First-principles data

When CsKNa2S2 (cesium potassium sodium sulfide) (P4mm) is calculated with PBEsol+D3 (remark: doubtful: it includes the strain energy of another functional's geometry), the energy of formation is -1.28 eV/atom.
When BiTeS (C2/m) is calculated with LDA, the lowest optical phonon at the zone centre (negative if imaginary) is 33.04 cm⁻¹.
When intermetallic Li5Ni (P-62m) is calculated with GGA-PBEsol, the bulk modulus is 26 GPa.
We ran vdW-DF2 on EuCuGe3 (europium copper germanide) (I4mm) and found that its volume is 22.4 Å³/atom.
We ran GGA-PBEsol on Mg2Cd2ZnTe5 (magnesium cadmium zinc telluride) (Imm2) and found that its bulk modulus is 41 GPa.
When Na4ZnAs2 (sodium zinc arsenide) (R-3m) (-2.4% biaxial strain in the (0001) plane, other dimensions held) is calculated with HSE06 (remark: without LO-TO splitting), the top optical phonon is 333 cm-1.
When Lu2O2Te (P-3m1) is calculated with MACE-MPA-0 (machine-learned potential), the bulk modulus is 93 GPa.
We ran GGA-PBEsol on ScAuC2 (Amm2) and found that its lowest optical phonon at the zone centre (negative if imaginary) is 87.12 cm⁻¹.
In experiments on unstrained GaCuS2 (chalcopyrite, I-42d), the band gap is 2.4 eV. We ran HISS+SOC on chalcopyrite GaCuS2 (-1% uniaxial strain along [110]) and found that its calculated band gap is 2.89 eV.
When Ti3WAl4 (C2/m) is calculated with BEEF-vdW, the volume is 15.8 Å³/atom.
When Ge3SnS2Se2 (Cmmm) is calculated with r²SCAN, the energy of formation is -0.17 eV/atom.
When intermetallic TiCu4ZnAl2 (P4/mmm) is calculated with SG4, the volume is 13.1 Å³/atom.